SO3 (P21/c) | optPBE-vdW | average volume per atom 13.4 Å³ per atom [lab value: volume = 13.78 Å³/atom (diffraction)]
monoclinic GeLi$_2$S$_2$Se$_2$Sr (C2), (001) in-plane biaxial strain of -1% | MS0 | average volume per atom 22.5 Å³ per atom
monoclinic AuCuGa$_2$Se$_3$Te (Cm) | DFT-HSE06 | average volume per atom 24.6 Å³ per atom
trigonal GaIn$_2$N$_6$Sc$_3$ (P3m1) | HISS | average volume per atom 14.0 Å³ per atom